Calculated properties

## NiAlMo<sub>8</sub>W<sub>2</sub> (P-1)
SevenNet-l3i5 (machine-learned potential) results
volume: 15.6 Å³ per atom

## Ru5Al6 (C2/m), neutral Ru interstitial, 33-atom cell
r2SCAN+D3(BJ)-ATM results
density of states within about 0.4 eV of the Fermi level: 0.683 states/eV per atom

## Pb<sub>4</sub>GeSe<sub>5</sub> (I4), (110) facet, 13.4 Å slab
HSE results
calculated smallest direct gap: 1.538 eV
expt.: bulk Pb4GeSe5 (alloy, Fm-3m): band gap 0.35 eV (300 K)

## Hf2Mo2C3 (P-1), neutral Hf interstitial, 35-atom cell, from the pure elements
PET-MAD-S 1.6 (machine-learned potential) results
defect formation energy: 6.37 eV

## La2CN3Cl (Cmmm), Te substituting for Cl, 1 in 4
LDA results
remark: doubtful
net spin moment of the cell: 0.071 μB
largest spin moment on one atom: 0.017 μB

## Co<sub>2</sub>FeCr (C2/m)
GGA-PBEsol results
density: 9.191 g/cm³
mean distance to the nearest neighbour: 2.392 Å
lattice constant a: 7.836 Å
lattice constant b: 4.860 Å
lattice constant c: 5.792 Å
β of the conventional cell: 132.3 °

## InKO<sub>2</sub> (R-3m), aluminum atom occupying an indium lattice site (AlIn), sublattice concentration 1/7
r²SCAN results
lattice constant a: 3.258 Å
lattice constant c: 18.28 Å
mean distance from the doped site to its 6 nearest neighbours: 2.013 Å
change in volume per atom: -3.276 %

## Au<sub>2</sub>BaGeS<sub>2</sub>Se<sub>2</sub> (P2<sub>1</sub>2<sub>1</sub>2)
DD-r2SCANH results
median energy of the optical transitions: 6.109 eV

## Zn<sub>3</sub>S<sub>2</sub>Se (Cmc2<sub>1</sub>)
HSE12s results
calculated smallest direct gap: 3.047 eV

## Co<sub>2</sub>PrSi<sub>2</sub> (I4/mmm), (100) facet, 3.9 Å slab
GGA-PBEsol results
net moment: 0.18 μB per atom

## Pd<sub>3</sub>RhSc<sub>4</sub> (P4/mmm), (110) facet, 6.8 Å slab
r2SCAN+SOC results
remark: doubtful
density of states within about 0.2 eV of the Fermi level: 0.670 states/eV per atom

## LaPtAs (I41md), (110) surface, 8.9 Å film
GGA-PBEsol results
work function: 3.69 eV

## InYSe<sub>3</sub> (P3m1), antimony atom occupying a selenium lattice site (SbSe) (next to 1 In), sublattice concentration 1/27
HSE06+D3(BJ) results
remark: doubtful: it includes the strain energy of another functional's geometry
substitution energy: 3.01 eV

## NiRu<sub>4</sub>Y<sub>5</sub> (P4/mmm)
GGA-PBEsol results
density of states within about 0.2 eV of the Fermi level: 0.567 states/eV per atom

## Cu<sub>2</sub>Ir<sub>3</sub> (R-3m), (0001) facet, 10.7 Å slab
r2SCAN+SOC results
remark: doubtful: it includes the strain energy of another functional's geometry
surface energy: 2.22 J/m²

## silver orthosilicate (Ag<sub>4</sub>SiO<sub>4</sub>) (P4<sub>2</sub>/n)
HSE results
calculated smallest direct gap: 2.276 eV